{"compound": "GaHf6N3", "space_group": "P21/m", "system": "(20-1) surface", "method": "DFT (r2SCAN)", "vacuum work function [eV]": 4.17}
{"compound": "As1 Mg1 P1 Si1", "space_group": "I212121", "system": "(012) surface plane", "method": "r2SCAN+rVV10", "VBM depth below vacuum [eV]": 5.46}
{"compound": "As4 Cd1 In2 Si1", "space_group": "I-42m", "system": "Ni incorporated on the In sublattice", "method": "r2SCAN+rVV10, against HSE06's band edges", "acceptor charge transition level referenced to the VBM [eV]": 0.50, "deepest defect transition level, from the nearer of the VBM and CBM [eV]": 0.48}
{"compound": "Sr4Al6O12Te", "space_group": "I-43m", "method": "PBEsol ΔSCF, scaled to measurement", "estimated position of the lowest-energy 4f–5d absorption of trivalent cerium [eV]": 3.79}
{"compound": "In1 Na3 S3", "space_group": "C2/c", "system": "(010) surface plane", "method": "DFT (r2SCAN)", "γ_surf [J/m^2]": 0.31}
{"compound": "Co1 O2 Sr1", "space_group": "Cmcm", "method": "DFT (r2SCAN)", "density ρ [g/cm³]": 5.40, "ΔE vs. competing phases [meV atom⁻¹]": 43, "cohesive energy of the solid [eV per atom]": 5.11}
{"compound": "Au1 P1 Si1", "space_group": "R3m", "method": "r2SCAN+rVV10", "cell volume per atom [A^3/atom]": 20.0}
{"compound": "Ba4ZrN4", "space_group": "P-1", "method": "DD-r2SCANH with spin-orbit coupling", "computed band gap E_g [eV]": 2.17}
{"compound": "N9 Sc1 Ti9", "space_group": "P-1", "system": "tin dissolved at low concentration", "method": "DFT (r2SCAN)", "Sn solution energy E_sol [eV]": 4.87, "tin solution energy E_sol at saturation [eV]": 4.87, "Sn solute misfit volume ΔV [Å3]": 5.5}
{"compound": "Mg3 Pd1", "space_group": "P63/mmc", "method": "DFT (r2SCAN)", "formation energy per atom [eV per atom]": -0.39}
{"compound": "La1 Si3 Ta1", "space_group": "P63/mmc", "system": "(0001) surface plane", "method": "DFT (r2SCAN)", "vacuum work function [eV]": 3.33}
{"compound": "B1 Nb2", "space_group": "I4/mcm", "method": "r2SCAN+rVV10", "Wulff shape elongation": 1, "flatness of the Wulff construction": 1.05, "percentage area of the main crystallographic form in the equilibrium habit [%]": 39, "average surface energy γ_avg of the Wulff particle [J/m^2]": 3.19, "formation energy ΔE_f for a 5 nm crystallite [eV per atom]": -0.179, "sphericity of the equilibrium crystal shape": 0.98}
{"compound": "Ba2LaRuO6", "space_group": "C2/m", "system": "(111) surface", "method": "DFT (r2SCAN)", "VBM depth below vacuum [eV]": 4.84}
{"compound": "Ca3SiO4Cl2", "space_group": "P21/c", "system": "(010) surface", "method": "DFT (r2SCAN)", "γ_surf [J/m^2]": 0.59}
{"compound": "Nb3 Te2", "space_group": "I4/mmm", "system": "NM calculation", "method": "r2SCAN+rVV10", "density ρ [g/cm³]": 7.86, "cohesive energy of the solid [eV per atom]": 5.48, "DOS at E_F [per eV per atom]": 0.509}
{"compound": "Al1 Cr3 Mg2 S8", "space_group": "R-3m", "method": "DFT (r2SCAN)", "incompressibility [GPa]": 88}
{"compound": "As4 Cd1 Mg1 Si2", "space_group": "I-4", "system": "(102) surface plane", "method": "r2SCAN+rVV10", "γ_surf [J/m^2]": 0.84}
{"compound": "Zr2TiC3", "space_group": "P-3m1", "system": "dilute Li solute", "method": "DFT (r2SCAN)", "Li solution energy E_sol [eV]": 1.18, "lithium solution energy E_sol at saturation [eV]": 1.18, "Li solute misfit volume ΔV [Å3]": 8.0}
{"compound": "Ca1 I1 O6 Y1", "space_group": "P-31c", "method": "hybrid DFT (HSE06)", "computed band gap E_g [eV]": 4.75}
{"compound": "A15 niobium-germanium", "method": "DFT (r2SCAN)", "remark": "the magnetic order is undecided", "net magnetization [μB per atom]": 0.13}
{"compound": "Nb2 O6 Sc1", "space_group": "P21/c", "method": "DFT (r2SCAN)", "density ρ [g/cm³]": 5.06, "ΔE vs. competing phases [meV atom⁻¹]": 41, "cohesive energy of the solid [eV per atom]": 6.88}
{"compound": "L21 Fe2CrAl", "method": "DFT (r2SCAN)", "density ρ [g/cm³]": 6.57, "ΔE vs. competing phases [meV atom⁻¹]": 176, "cohesive energy of the solid [eV per atom]": 4.10, "DOS at E_F [per eV per atom]": 0.60}
{"compound": "Ag1 S1 Sc3", "space_group": "Pnma", "method": "DFT (r2SCAN)", "cell volume per atom [A^3/atom]": 20.5}
{"compound": "Cu1 N2 Ti4", "space_group": "R-3m", "system": "(10-14) surface plane", "method": "DFT (r2SCAN)", "vacuum work function [eV]": 3.72}